At the DFT (r2SCAN) level, Ti₃Ag₇C₂ [P3̄m1, #164] shows a cell volume per atom of 15.3 Å^3/atom.
At the hybrid DFT (HSE06) level, Zn₂AlTaN₄ [I4̄2m, #121] shows a cell volume per atom of 12.0 Å^3/atom.
At the DFT (r2SCAN) level, NaScB₄ [P6/mmm, #191] shows a cell volume per atom of 10.8 Å^3/atom.
According to HSE06+D3, Sn2O3 [R-3] has a cell volume per atom of 16.3 Å^3/atom.
According to r2SCAN+rVV10, perovskite PrRhO₃ has a cell volume per atom of 12.2 Å^3/atom. In the lab, PrRhO3 (Pnma) shows a volume of 12.13 Å³/atom (294 K, diffraction).
At the DFT (r2SCAN) level, YCoC [Cmcm, #63] (spin polarization neglected) shows a cell volume per atom of 14.7 Å^3/atom.
At the DFT (r2SCAN) level, O3-NaRhO₂ [R3̄m, #166] shows a cell volume per atom of 10.7 Å^3/atom. Experiment gives it a volume of 10.75 Å³/atom (diffraction).
According to DFT (r2SCAN), Gd₂Mn₂Ni₅Cu₃ [Cmcm, #63] has a cell volume per atom of 14.5 Å^3/atom.